First-principles data

[PBEsol] CuSO4, sheet: E_vac − E_VBM = 7.1 eV
[LDA] YSO [Cmce, no. 64], (110) surface plane, 10.2 Å film: E_vac − E_VBM = 4.4 eV
[r²SCAN] CuAlSeTe [Cc, no. 9], (010) surface plane, 12.2 Å film: E_vac − E_VBM = 5.3 eV
[HISS] CaPS3, neutral vacant P site (Va_P) in a sheet, 40-atom cell (remark: doubtful): E_vac − E_VBM = 5.2 eV
[HSE06] Sr2ZnPBi [Cmc21], (110) surface, 8.5 Å film: E_vac − E_VBM = 2.8 eV
[r2SCAN+rVV10] SnTiO3 [P21/m, no. 11], (010) surface plane, 7.5 Å film: E_vac − E_VBM = 6.1 eV
[HISS] Ba2OHI [C2/m, no. 12], (100) surface plane, 18.2 Å film: E_vac − E_VBM = 5.6 eV
[PBEsol] Al5NP3As [Imm2], (010) surface, 7.5 Å film: E_vac − E_VBM = 5.2 eV
[mBEEF] CdPbO3 [R-3], (10-11) surface, 9.3 Å film: E_vac − E_VBM = 6.8 eV
[TPSS] zinc-blende AlAs, (110) surface plane, 8.0 Å film: E_vac − E_VBM = 5.5 eV; vs measured: AlAs (F-43m): ionisation energy = 6 eV
[N12] CdO [Pm-3n, no. 223], (111) surface plane, 5.4 Å film: E_vac − E_VBM = 5.6 eV
[HISS] NaMg2InSe4 [I-42m, no. 121], (100) surface plane, 9.4 Å film: E_vac − E_VBM = 6.4 eV
[optB86b-vdW] Hf4ZrS10 [C2/m, no. 12], freestanding sheet, 2 layers: E_vac − E_VBM = 6.5 eV
[rev-vdW-DF2] NaAlP2Se6, sheet: E_vac − E_VBM = 6.3 eV
[HISS] SrO2 [Immm, no. 71], (100) surface plane, 6.3 Å film: E_vac − E_VBM = 4.5 eV
[HISS] SiAs2, neutral vacant Si site (Va_Si) (site 1 of 2) in a sheet, 48-atom cell: E_vac − E_VBM = 5.4 eV
[HSE06] MnOF2 [P21/c, no. 14], (010) surface plane, 4.9 Å film: E_vac − E_VBM = 7.1 eV
[PBEsol] Cs4RuO4 [I4/m, no. 87], (100) surface plane, 12.8 Å film (remark: not the ground state): E_vac − E_VBM = 1.4 eV
[r2SCAN+D4] AlPS4 [C2/m, no. 12], freestanding sheet, 2 layers: E_vac − E_VBM = 6.4 eV
[HSE06] Cs2Rb2HgBi2 [R-3m, no. 166], (11-20) surface plane, 6.4 Å film: E_vac − E_VBM = 2.4 eV
[HSE06] BaCuSeF [P4/nmm, no. 129], (100) surface plane, 4.2 Å film: E_vac − E_VBM = 4.4 eV; vs measured: BaCuSeF (P4/nmm): ionisation energy = 5.17 eV (film, XPS/UPS)
[r2SCAN+rVV10] Tl2MnCl2Br4 [I4/mmm, no. 139], (101) surface plane, 22.8 Å film: E_vac − E_VBM = 6.8 eV
[r²SCAN] K3Sb2 [C2/c, no. 15], (110) surface plane, 6.4 Å film: E_vac − E_VBM = 1.6 eV
[PBEsol] Ba2SiO2S2 [P21/m, no. 11], (010) surface plane, 15.1 Å film: E_vac − E_VBM = 5.5 eV